Simulation summary

When hexagonal Zr2Al3C4 [P63/mmc, No. 194] (-2% biaxial strain in the (11-20) plane) is calculated with SevenNet-l3i5 (machine-learned potential), the volume is 11.8 A^3/atom.

When Sc3Ga2AlN6 [Cm] (+0.8% biaxial strain in the (100) plane) is calculated with PBE (remark: without LO-TO splitting), the maximum zone-center phonon frequency (no LO-TO splitting) is 712 cm^-1.

We ran LDA on Rb2PdC2 [P-3m1] and found that its volume is 24.4 A^3/atom. Experiment gives it a volume of 26.30 Å³/atom (diffraction).

We ran PET-OMAD-S (machine-learned potential) on hcp titanium (remark: without LO-TO splitting) and found that its maximum zone-center phonon frequency (no LO-TO splitting) is 228 cm^-1.

When fluorite-type germanium(IV) oxide is calculated with r2SCAN, the volume is 9.0 A^3/atom. In experiments on GeO2 (P42/mnm), the volume is 9.21 Å³/atom (diffraction).

We ran PBE on rhombohedral LaNdBi2 [R-3m, No. 166] (+3% biaxial strain in the (0001) plane) and found that its total magnetic moment per atom is 0.80 μ_B/atom.

When hexagonal KSrCO3F [P-6m2, No. 187] (+1.5% uniaxial strain along [0001]) is calculated with PBE+D3(BJ)-ATM, the E(ε) − E(0) is 1.024 meV atom⁻¹ and the uniaxial stress σ (positive in tension) is 1.318 GPa.

When monoclinic In4AsPSb2 [Pm, No. 6] is calculated with LDA, the computed E_gap is 0.00 eV.

When trigonal Ga3AlN3As [P3m1, No. 156] is calculated with r2SCAN, the density of electronic states g(E) within roughly 0.2 eV on either side of the Fermi level is 0.097 states/eV per atom.

When chalcopyrite copper aluminium disulphide is calculated with PBE, the conduction-band effective mass is 0.21 m₀. In experiments on it, the electron mass is 0.12 m_e (single crystal, exciton reflectivity analysis).

We ran LDA on Pt2CuAl [P4/mmm] (+3% uniaxial strain along [110]) and found that its density of electronic states g(E) within roughly 0.2 eV on either side of the Fermi level is 0.170 states/eV per atom, its average v_F is 6.380 10⁵ m/s and its E(ε) − E(0) is 7.904 meV atom⁻¹.

When monoclinic Co2Ag2In3Al3 [Pm, No. 6] is calculated with PBEsol, the ΔE_f is -0.15 eV per atom.

When KF [Fm-3m] (+3.6% biaxial strain in the (111) plane) is calculated with PBE, the a is 5.497 Å, the mass per unit volume is 2.331 g cm⁻³, the ⟨d_NN⟩ is 2.748 Å, the minimum distance from K to its nearest neighbors is 2.748 Å, the maximum distance from K to its first-shell neighbors is 2.748 Å and the (111) out-of-plane strain is -3.183 %. As measured, unstrained KF (Fm-3m) has a = 5.35 Å (experimental value quoted from Bührer) and a density of 2.505 g/cm³.

We ran PBE+D3 on cubic CsGeBr3 [Pm-3m] (at 0.5 GPa) and found that its direction-averaged hole mass m_h (harmonic mean) is 0.058 m₀.

We ran PBE on monoclinic Y2FeSi2 [C2/m, No. 12] and found that its a is 10.53 Å, its b-axis lattice constant is 4.135 Å, its c-axis lattice parameter is 9.979 Å and its conventional unit-cell parameter β is 119.4 degrees.

When SnGe2Te3 [P-3m1] is calculated with HSE06, the computed smallest direct gap is 0.330 eV.

When hexagonal Ho2Gd3Sn3 [P63/mcm, No. 193] is calculated with PBE+U, the a is 9.043 Å and the c-axis lattice parameter is 6.569 Å.

When orthorhombic CdTiH3F3 [Pmmm, No. 47] is calculated with PBE (remark: doubtful: it includes the strain energy of another functional's geometry), the ΔE_f is -1.42 eV per atom.

We ran PBE on TiCrN2 [P3m1] (+1.5% uniaxial strain along [0001]) and found that its volume is 11.5 A^3/atom.

We ran optB88-vdW on monoclinic zirconium chloride [P2/c, No. 13] (remark: doubtful) and found that its conduction-band effective mass is 2.81 m₀.

When monoclinic AuInS3 [C2/c, No. 15] is calculated with LDA (remark: doubtful: it includes the strain energy of another functional's geometry), the ΔE_f is -0.32 eV per atom.

We ran LDA on rhombohedral TaNbC2 [R-3m, No. 166] and found that its density of electronic states g(E) within roughly 0.2 eV on either side of the Fermi level is 0.352 states/eV per atom and its average v_F is 7.272 10⁵ m/s.

When tetragonal IrCu2 [I4/mmm, No. 139] is calculated with PET-OMat-S (machine-learned potential), the single-crystal elastic constant C44 is 106.5 GPa.

We ran MACE-MPA-0 (machine-learned potential) on tetragonal GeIn2S2Te2 [I-4m2, No. 119] (remark: without LO-TO splitting) and found that its maximum zone-center phonon frequency (no LO-TO splitting) is 205 cm^-1.

When rhombohedral GST-124 [R-3m, No. 166] is calculated with rev-vdW-DF2, the ΔE_f is -0.01 eV per atom. Measurements on it find a formation enthalpy of -79.14 kJ/mol (layered tetradymite-like, 298 K, silver-saturated, extrapolated from 455-505 K, EMF of galvanic cells).

We ran MACE-MPA-0 (machine-learned potential) on tetragonal Rb3NbO8 [I-42m, No. 121] and found that its volume is 17.7 A^3/atom.

When hexagonal AuAg2In [P-6m2, No. 187] is calculated with PBE (remark: doubtful), the average v_F is 11.10 10⁵ m/s.

We ran PBE on orthorhombic PbMgSSe [Pmm2, No. 25] and found that its volume is 26.5 A^3/atom.

We ran SCAN on cubic WCo2Al [Fm-3m, No. 225] (spins alternating (110) planes) and found that its density of electronic states g(E) within roughly 0.4 eV on either side of the Fermi level is 0.436 states/eV per atom and its largest atomic spin magnetic moment is 1.287 μB.

When hexagonal HfMo3S8 [P-6m2, No. 187] is calculated with TPSS, the density of electronic states g(E) within roughly 0.4 eV on either side of the Fermi level is 0.104 states/eV per atom.

We ran LDA on tetragonal HfZrC2 [P4/mmm, No. 123] and found that its a is 3.262 Å, its c-axis lattice parameter is 4.612 Å, its mass per unit volume is 9.937 g cm⁻³, its ⟨d_NN⟩ is 2.306 Å, its minimum distance from Hf to its nearest neighbors is 2.306 Å and its maximum distance from Hf to its first-shell neighbors is 2.307 Å.

When tetragonal CsSn2PCl6 [P4/mmm, No. 123] is calculated with PBEsol, the volume is 30.5 A^3/atom.